Calculated properties

PBE predicts that Eu2SiO4 (space group P21/m) has a largest atomic moment of 6.69 μB, a magnetisation of 1.53 T, a size of the spin polarisation at Fermi level of 93 % and a lead of parallel spins over the best other order of 5.9 meV per magnetic atom. In the lab, Eu2SiO4 (P21/c) shows an ordered moment of 6.36 μB (for Eu, saturation magnetization per Eu ion). In the lab, Eu2SiO4 (orthorhombic, Pnma) shows a saturation moment per atom of 1.86 μB (single crystal, 0 K).

r2SCAN gives MnCoSb (space group Pnma) a largest atomic moment of 3.87 μB, a magnetisation of 1.18 T, a size of the spin polarisation at Fermi level of 100 % and a lead of parallel spins over the best other order of 55 meV per magnetic atom. Measurements on MnCoSb (Fm-3m) find a saturation moment per atom of 1.333 μB (magnetization).